DFT results

Compound  Space group  Case  lab value  Theory  Remark  Result
trigonal GaAlB2N4  P3m1  -  -  rev-vdW-DF2  -  ΔEf -0.4 eV/atom
monoclinic Sc2InAlN4  P2/m  under biaxial strain of -0.5% in the (001) plane  -  PBE  -  theoretical minimum direct energy gap 1.490 eV
zircon gadolinium vanadate  -  -  -  PBE+U  -  ΔEf -3.2 eV/atom
monoclinic TaNbO5  Pm  at 4.5 GPa  -  PET-MAD-S 1.6+D3(BJ) (machine-learned potential)  -  atomic volume 13 Å³ per atom
CeO2  P42/mnm  -  CeO2 (Fm-3m): formation enthalpy = -1088.7 kJ/mol (298 K)  LDA  -  ΔEf -3.6 eV/atom
tetragonal SrTi3O6  P4/mmm  -  -  MACE-MPA-0 (machine-learned potential)  -  ΔEf -2.8 eV/atom
orthorhombic PtNiSi2  Pmc21  -  -  PBE  -  atomic volume 14 Å³ per atom
tetragonal AgLaNb2O7  I-4m2  at 10 GPa  -  PBEsol  -  lattice constant a 3.831 angstrom; c-axis lattice parameter 19.95 angstrom; crystallographic density Dx 6.179 g cm⁻³; average nearest-neighbor distance 1.994 angstrom; shortest O nearest-neighbour distance 1.782 angstrom; longest O bond length in the first coordination shell 2.195 angstrom
lead chloride  -  sheet  -  HSE06@PBE  -  electron affinity 3.9 eV
lead(II) oxide  -  sheet, uniaxial Δa/a0 = +2%, with a the shortest lattice vector  -  SevenNet-0+D3(BJ) (machine-learned potential)  -  E_strain 1.597 meV per atom; uniaxial membrane stress (negative in compression) 0.780 N/m
tetragonal ScSr2NbO6  P4/mmm  -  -  PBEsol  doubtful  me* 0.42 m_0
tetragonal Na2HgI4  I-4  under biaxial strain of -2% in the (001) plane  -  r2SCAN  -  lattice constant a 6.663 angstrom; c-axis lattice parameter 13.73 angstrom; crystallographic density Dx 4.110 g cm⁻³; average nearest-neighbor distance 2.902 angstrom; shortest Na nearest-neighbour distance 3.058 angstrom; longest Na bond length in the first coordination shell 3.060 angstrom
orthorhombic CSi7  Pmm2  -  -  r2SCAN  -  bulk modulus K 109 GPa
rhombohedral SnGe4STe4  R3m  under biaxial strain of +0.75% in the (11-20) plane  -  rev-vdW-DF2  -  theoretical minimum direct energy gap 0.621 eV
trigonal InGa2As2P  P3m1  -  -  PBEsol+D3(BJ)  -  ΔEf -0.2 eV/atom
aluminum antimonide  -  under biaxial strain of +2% in the (111) plane  unstrained AlSb (F-43m): electron mass = 0.3 m_e (optical)  PBEsol  -  me* 0.16 m_0
gold  -  -  C44 = 42 GPa (fcc)  r2SCAN  -  stiffness matrix element C44 27.30 GPa
Mn2CoCuSb2  P-4m2  +1.5% biaxial strain in the (100) plane  -  MACE-MPA-0 (machine-learned potential)  -  atomic volume 18 Å³ per atom
AuNiSe2  Amm2  -  -  PBEsol  doubtful  ΔEf 0.1 eV/atom
trigonal europium digermanide  P-3m1  -  -  PBE  -  theoretical bandgap energy 0.0 eV
orthorhombic Ga2AlN3  Immm  -  Ga2AlN3 (alloy, P63mc): band gap = 4.09 eV (film, photoluminescence peak)  GW (G0W0@PBE)  -  theoretical minimum direct energy gap 2.564 eV
hexagonal SnReS4  P-6m2  -  -  optB88-vdW  -  average DOS within approximately ±0.2 eV of the Fermi level 0.370 states/eV per atom
Ba2ScTaO6  Pmm2  -  -  r2SCAN  doubtful  me* 0.60 m_0
orthorhombic ZrTi2V2N5  Immm  -  -  PBE  -  lattice constant a 3.031 angstrom; cell length b 4.305 angstrom; c-axis lattice parameter 15.05 angstrom; crystallographic density Dx 6.068 g cm⁻³; average nearest-neighbor distance 2.094 angstrom; shortest Ti nearest-neighbour distance 2.077 angstrom
orthorhombic scandium tantalate  Cmmm  -  -  PBE  -  lowest q = 0 optical phonon frequency ν_opt (minus sign if imaginary) -42.94 cm^-1; mean high-frequency relative permittivity 5.281
rhombohedral LiMoS2  R-3m  -  -  LAK  doubtful: it includes the strain energy of another functional's geometry  ΔEf -0.9 eV/atom
RbAgO  P4/nmm  -  RbAgO (I-4m2): volume = 24.55 Å³/atom (diffraction)  PBEsol  -  atomic volume 25 Å³ per atom
MoO3  -  sheet, -0.5% uniaxial strain in its plane, at right angles to a shortest lattice vector  -  MACE-MPA-0 (machine-learned potential)  -  E_strain 0.080 meV per atom; uniaxial membrane stress (negative in compression) -0.292 N/m
trigonal Cd3S2Te  P3m1  -  -  SevenNet-0 (machine-learned potential)  -  isotropic shear modulus μ (Hill approximation) 12.10 GPa; aggregate Young's modulus Y (VRH) 33.11 GPa; stiffness matrix element C11 58.95 GPa; stiffness matrix element C12 31.93 GPa; stiffness matrix element C13 31.55 GPa; stiffness matrix element C33 71.21 GPa
3C-silicon carbide  F-43m  uniaxial strain ∥ [110]: +1.5%  -  r2SCAN  -  E_strain 3.020 meV per atom; stress along the uniaxial loading direction (positive for tension) 7.012 GPa
orthorhombic SrPbTiSnO6  Pmmm  at 2.5 GPa  -  GLLB-SC  -  hole effective mass (harmonic mean over directions) 0.718 m_0
Zn2PBr  -  sheet, uniaxial Δa/a0 = -0.75%, with a the shortest lattice vector  -  PBEsol  -  average nearest-neighbor distance 2.351 angstrom; separation of the outermost nuclei along the surface normal 3.630 angstrom; shortest P nearest-neighbour distance 2.249 angstrom; longest P bond length in the first coordination shell 2.284 angstrom; in-plane transverse strain 0.358 %